DFT results

Calculations on RbK2NaBr4 (space group P2/m) (-1.5% biaxial strain in the (001) plane) with DFT-PBEsol yield a volume of 33.8 Å^3/atom.
With DFT-PBEsol, we obtain for rhombohedral NaIrSe<sub>2</sub> (space group R3m, no. 160) a volume of 20.7 Å^3/atom.
With DFT-r2SCAN, we obtain for tetragonal CsBeP (space group P4/nmm, no. 129) a volume of 24.8 Å^3/atom.
With r2SCAN+rVV10+SOC, we obtain for Au2CdSiSeTe3 (space group Cm) a volume of 28.6 Å^3/atom.
Calculations on rhombohedral In<sub>2</sub>Al<sub>3</sub>N<sub>5</sub> (space group R3m, no. 160) (at 10 gigapascals) with DFT-PBEsol yield a volume of 11.7 Å^3/atom.
With PET-OMAD-S+D3(BJ) (machine-learned potential), we obtain for monoclinic AlPS<sub>3</sub> (space group C2/m, no. 12) a volume of 20.2 Å^3/atom.
In the lab, unstrained InS (Pnnm) shows a volume of 23.29 Å³/atom (diffraction). Calculations on orthorhombic InS (space group Pnnm, no. 58) ((100)-plane biaxial strain: -0.5%) with DFT-r2SCAN yield a volume of 24.9 Å^3/atom.
Calculations on Pt6AuMn (space group Fm-3m) with DFT-HSE06 (remark: not the ground state) yield a volume of 15.5 Å^3/atom.
With DFT-r2SCAN, we obtain for monoclinic SnPbGe<sub>3</sub>Si<sub>3</sub> (space group Pm, no. 6) a volume of 24.9 Å^3/atom.
With DFT-HSE06, we obtain for monoclinic K<sub>2</sub>Li<sub>2</sub>SnSe<sub>4</sub> (space group C2/m, no. 12) a volume of 24.9 Å^3/atom.
When NbNO (P21/c) is measured, the volume is 10.65 Å³/atom (diffraction). Calculations on β-NbNO with SevenNet-0+D3(BJ) (machine-learned potential) yield a volume of 10.9 Å^3/atom.
With AM05, we obtain for tetragonal ZrTiAg<sub>2</sub>Cu<sub>2</sub>In<sub>2</sub> (space group P-4m2, no. 115) a volume of 16.8 Å^3/atom.
With optPBE-vdW, we obtain for CsMg4PAs2 (space group P4/mmm) a volume of 26.7 Å^3/atom.
Calculations on Ga6P2AsSb3 (space group P3m1) (+2.4% uniaxial strain along [0001]) with GAM yield a volume of 27.1 Å^3/atom.
With rev-vdW-DF2, we obtain for ScNiAl (space group P-62m) a volume of 15.7 Å^3/atom.
With DFT-PBEsol, we obtain for hexagonal YAl<sub>2</sub> (space group P6/mmm, no. 191) ((0001)-plane biaxial strain: +1%) a volume of 20.7 Å^3/atom.